First-principles data

HSE06 gives CsScMnCl6 (#149) a V/N of 32.9 Å3/atom.
PBEsol+DMFT predicts that V5Cu (#65) has a largest screened d-shell local moment in the paramagnetic phase of 0.317 Bohr magnetons, a max. d-shell μ_inst of 1.945 Bohr magnetons and a quasiparticle mass enhancement of 1.338.
Measurements on unstrained InP (zincblende, F-43m) find a highest zone-centre phonon of 308.2 cm⁻¹ (4.2 K, quoted from earlier work). GFN1-xTB (tight binding) predicts that zincblende indium phosphide (#216) (+1.8% shear deformation between [001] and [110]) (remark: without LO-TO splitting) has a highest phonon wavenumber at q = 0 (without LO–TO splitting) of 335 cm-1.
MACE-MPA-0 (machine-learned potential) predicts that Y6Pd2LiZn3 (#107) has an isotropic shear modulus μ (Hill approximation) of 30.56 GPa, a Hill Young's modulus EH of 77.98 GPa, an elastic constant C11 of 107.7 GPa, an elastic constant C12 of 31.30 GPa, an elastic constant C13 of 40.02 GPa and an elastic constant C33 of 84.73 GPa.
PBEsol predicts that Ba4N2BrI (#166) has a Debye temperature from elastic wave velocities of 195.8 K.
GW (G₀W₀@r2SCAN) gives K2HfCl2I4 (#12) (+2.4% uniaxial deformation along [001], cell otherwise fixed) a computed direct gap Eg,dir of 4.421 eV.
PBEsol predicts that NaAgSe (#194) has an enthalpy of formation of -0.56 eV/atom.
GFN1-xTB (tight binding) predicts that WRh7 (#225) has a longitudinal wave velocity of the polycrystalline aggregate of 5.203 km/s, a transverse acoustic velocity vT in polycrystalline form of 2.817 km/s and a Debye temperature from elastic wave velocities of 384.6 K.